DFT results

1. CaZrPb2O6 (#216): r2SCAN median energy of optical excitations 6.604 eV
2. Fe3B (Pnma): PBEsol lattice constant a 5.245 angstrom, b 6.522 angstrom, c 4.320 angstrom, calculated density 8.016 g/cm^3, average distance from each atom to its closest neighbor 2.044 angstrom, smallest first-neighbour distance of iron 2.031 angstrom; vs lab value: a = 5.43, b = 6.66, c = 4.45 Å (polycrystal, X-ray and electron diffraction, on the paper's own axes); Fe3B (phase not stated): density 7.383 g/cm³ (X-ray)
3. NbPt4Se8Te2 (#156), biaxial ε_∥ = +0.8%, (0001) plane: rVV10 volume 23.4 Å³/atom
4. InGa7Te2Se6 (P3m1), +1.6% biaxial strain in the (0001) plane: HSE06+D3 volume 27.9 Å³/atom